With PET-OMat-S (machine-learned potential), we obtain for orthorhombic GaInPAs (Pmm2, #25) (under 1 GPa pressure) a V/N of 24.7 Å³/atom. Calculations on monoclinic Pd₈TeSe (C2, #5) ((001) biaxial strain, ε = +1%) with r2SCAN meta-GGA yield a DOS within ~0.2 eV of E_F of 0.639 states/eV per atom, an energy difference ΔE with respect to the unstrained lattice of 0.501 meV atom⁻¹ and an average of the two in-plane principal stresses (tension taken as positive) of 0.548 GPa. Calculations on monoclinic Y₄Hf₃Zr₃O₁₈ (Cm, #8) (under 7.5 GPa pressure) with DFT (PBEsol) yield a V/N of 13.3 Å³/atom. Calculations on trigonal Ti₂WMoCo₈ (P3m1, #156) with PBEsol+DMFT yield a maximum long-time d-shell magnetic moment in the paramagnetic phase of 0.410 μB, a maximum short-time (τ = 0) d-shell moment of 1.792 μB and an effective mass enhancement of 1.508. With r2SCAN meta-GGA, we obtain for monoclinic Hg₆S₅Te (C2, #5) a formation energy of -0.21 eV/atom. Calculations on tetragonal Sc₄CAs₂ (I4/mmm, #139) with DFT (PBEsol) yield a DOS within ~0.2 eV of E_F of 0.840 states/eV per atom, a Voigt–Reuss–Hill shear modulus of 53.71 GPa, an isotropic Young's modulus in the Voigt–Reuss–Hill (VRH) scheme of 136.3 GPa, a C11 of 210.3 GPa, a C12 of 18.40 GPa and a C13 of 51.72 GPa. Calculations on rhombohedral Mn₃Fe₂Ni₂ (R3m, #160) with SevenNet-l3i5 (machine-learned potential) yield a Voigt–Reuss–Hill shear modulus of 60.20 GPa, an isotropic Young's modulus in the Voigt–Reuss–Hill (VRH) scheme of 169.5 GPa, a C11 of 445.0 GPa, a C12 of 222.0 GPa, a C13 of 219.9 GPa and a C33 of 546.4 GPa. Calculations on Pb2NbIrO6 (Fm-3m) with DFT-LDA yield a formation energy of -1.86 eV/atom. Calculations on Sn3SeTe2 (P-3m1) (+0.5% uniaxial strain along [0001]) with LAK yield a V/N of 33.0 Å³/atom. With rMS-RPBEl, we obtain for hexagonal CeZnCd (P6̄2m, #189) (remark: doubtful) a magnetization M of 0.32 μB/atom. With r2SCAN meta-GGA, we obtain for rhombohedral GaCoF₆ (R3̄, #148) (uniaxial strain ε = -0.75% along [0001]) a cell parameter a of 4.941 Å, a cell parameter along the c axis of 13.13 Å, a density of 4.355 g/cc, a ⟨d_NN⟩ of 1.898 Å, a shortest center-to-vertex distance in the Ga coordination polyhedron of 1.896 Å and a longest Ga–X distance (X = first-shell neighbor) of 1.896 Å. Calculations on rhombohedral Rb₃VSeTe₃ (R3m, #160) (lattice parameters set to Rb₃NbSeTe₃ values) with r2SCAN meta-GGA yield a calculated energy band gap of 0.98 eV. With HISS, we obtain for trigonal Pd₂AsTe₃ (P3̄m1, #164) a DOS within ~0.4 eV of E_F of 0.303 states/eV per atom. With r2SCAN meta-GGA, we obtain for monoclinic TaNb₂Ni₂Al₇ (Cm, #8) (uniaxial strain ε = -1.5% along [010]) a DOS within ~0.4 eV of E_F of 0.563 states/eV per atom, an energy difference ΔE with respect to the unstrained lattice of 3.022 meV atom⁻¹ and a σ_uniaxial (tensile > 0) of -4.247 GPa. With DFT (PBEsol), we obtain for orthorhombic Cd₃Mg₂Se₅ (Imm2, #44) a density of 4.736 g/cc, a ⟨d_NN⟩ of 2.596 Å, a cell parameter a of 4.269 Å, a b lattice parameter of 21.27 Å, a cell parameter along the c axis of 6.027 Å and a mean Mg-site bond distance (CN = 4) of 2.574 Å. With mBEEF, we obtain for cubic GdGaO₃ (Pm3̄m, #221) a magnetization M of 1.40 μB/atom. Calculations on monoclinic C₂₈H₂₂O₂S₄ (P2₁/c, #14) (under 1.5 GPa pressure) with RS-DDH yield a calculated energy band gap of 1.85 eV. With DFT-LDA, we obtain for triclinic As₅P₃ (P1, #1) (ordered P1 structure with 42% unlike-atom pairs) (remark: doubtful: it includes the strain energy of another functional's geometry) a ΔE relative to the P1 ordered structure (75% unlike pairs) of -8.531 meV atom⁻¹. With rMS-RPBEl, we obtain for orthorhombic IrGe (Pnma, #62) (remark: doubtful: it includes the strain energy of another functional's geometry) a formation energy of -0.33 eV/atom. Experiment gives IrGe (Pnma) a formation enthalpy of -66.21 kJ/mol (direct synthesis calorimetry). With DFT (PBEsol), we obtain for cubic perovskite CsMgF₃ (starting from the Pm-3m structure) a V/N of 14.6 Å³/atom. With DFT-LDA, we obtain for orthorhombic KTl₃I₄ (Cmmm, #65) a V/N of 38.6 Å³/atom. Calculations on monoclinic Li₃RhH₆ (C2/m, #12) with MS1 yield a directionally averaged hole effective mass (harmonic mean) of 0.565 m0. With PET-OMat-S (machine-learned potential), we obtain for AlMo2Mn (F-43m) (remark: not the ground state) a longitudinal sound speed in the polycrystalline material of 5.656 km s⁻¹, a S-wave velocity of the polycrystalline material of 2.991 km s⁻¹ and a Debye temperature from elastic constants of 407.4 K. Calculations on Pb5S4Se (I4/m) with r2SCAN meta-GGA yield a Debye temperature from elastic constants of 223.0 K. Calculations on tetragonal InMn₂Rh₃ (P4/mmm, #123) (+1.6% strain along [001], no Poisson relaxation) with MACE-MPA-0 (machine-learned potential) yield an energy difference ΔE with respect to the unstrained lattice of 2.709 meV atom⁻¹ and a σ_uniaxial (tensile > 0) of 3.511 GPa. Calculations on Sc2InO (R-3m) with r2SCAN meta-GGA yield a DOS within ~0.2 eV of E_F of 0.294 states/eV per atom, an average Fermi velocity of 5.109 10⁵ m/s, a Voigt–Reuss–Hill shear modulus of 71.74 GPa, an isotropic Young's modulus in the Voigt–Reuss–Hill (VRH) scheme of 176.1 GPa, a C11 of 206.8 GPa and a C12 of 52.34 GPa. With G0W0+BSE, we obtain for AgCN (R3m) (+1% biaxial strain in the (11-20) plane, other dimensions held) a binding energy E_b of the lowest-energy direct exciton of 1.075 eV, a spectral position of the lowest-energy bright exciton of 5.061 eV and a refractive index at λ = 589 nm from the Bethe–Salpeter equation of 1.863. Measurements on unstrained AgCN (R3m) find a refractive index of 1.685 (at 589 nm, in the basal plane, 298 K). Calculations on monoclinic Gd₂HgPtAl₈Ge₄ (C2/m, #12) with DFT (PBEsol) yield a DOS within ~0.4 eV of E_F of 0.638 states/eV per atom, a DOS spin polarization near E_F of -62.29 % and a maximum local spin moment of 6.946 μB. Calculations on orthorhombic C₁₄H₉I (Pnma, #62) (under 1.5 GPa pressure) with r2SCAN+D4+SOC yield a calculated direct band gap of 2.658 eV. With HSE06 hybrid DFT, we obtain for Ta2Si2CGe3 (Cmm2) a DOS within ~0.2 eV of E_F of 0.308 states/eV per atom. With HSE06 hybrid DFT, we obtain for tetragonal PdIn₃Bi₃ (I4mm, #107) a formation energy of -0.10 eV/atom. With MACE-MPA-0 (machine-learned potential), we obtain for trigonal Ba₃CaRh₂O₈ (P3̄m1, #164) a lowest optical phonon frequency at Γ (imaginary shown as negative) of -156.9 cm^-1.